crystal  symmetry  system  functional  remark  result  observed
Cu₂ZnSnSeTe₃  Ama2, #40  -  HSE06  doubtful  calculated minimum direct energy gap 0.434 eV  -
Ga₂Al₂NP₃  P3m1, #156  +3% strain along [0001], no Poisson relaxation  HSE06  -  calculated minimum direct energy gap 0.657 eV; strain energy per atom 9.337 meV per atom; longitudinal stress in uniaxial tension (+) or compression (−) 6.532 GPa  -
Rb3NbO8  I-42m  -  GW (G0W0@HSE06)  -  calculated minimum direct energy gap 6.458 eV  -
C₄H₉NO₄Se  Pc, #7  under an applied pressure of 3 GPa  r2SCAN+D3(BJ)-ATM  -  calculated minimum direct energy gap 4.063 eV  -
C₁₂H₁₂F₁₂  P1̄, #2  -  r2SCAN+rVV10  -  calculated minimum direct energy gap 6.991 eV  -
ordered Hg₀.₂₅Zn₀.₇₅S₀.₂₅Te₀.₇₅  R3m, #160  (0001) plane strained biaxially by +0.75%  HSE06  -  calculated minimum direct energy gap 0.592 eV  -
AuSbS₂  Pnma, #62  -  evGW@r2SCAN  -  calculated minimum direct energy gap 1.267 eV; optical transition energy (median) 3.755 eV  -
rock-salt InN  -  -  HSE06  -  calculated minimum direct energy gap 1.796 eV  InN (wurtzite, P63mc): band gap = 0.69 eV (0 K)
C₆H₁₄N₄O₄S₂  P1̄, #2  under an applied pressure of 1 GPa  evGW0@r2SCAN  -  calculated minimum direct energy gap 5.971 eV  -
LaTaN₂O  Fmmm, #69  +1.5% uniaxial deformation along [100]  HSE03  -  calculated minimum direct energy gap 1.426 eV  unstrained LaTaN2O (alloy, Imma): band gap = 2.0 eV (optical measurement)
N  Cmcm  -  B1WC  -  calculated minimum direct energy gap 9.245 eV  N2 (Pa-3): optical gap = 8.5 eV (film, 6 K, VUV absorption)
C₈H₆N₂S₆  P2₁/c, #14  -  HSE12s  -  calculated minimum direct energy gap 1.430 eV  -
Sr3Ga3Si2SbO14  P321  -  GW (G0W0@r2SCAN)  -  calculated minimum direct energy gap 6.264 eV; optical transition energy (median) 13.39 eV  -
ordered Zn₀.₅Hg₀.₅S₀.₂₅Se₀.₇₅  R3m, #160  -  PBE0  -  calculated minimum direct energy gap 1.178 eV  -
Mg₂LaTaO₆  R3̄, #148  under an applied pressure of 7.5 GPa  LDA  -  calculated minimum direct energy gap 4.304 eV  -
Na8Mo2N4SO3  P1  at 2.5 GPa  vdW-DF-C09  -  calculated minimum direct energy gap 2.404 eV  -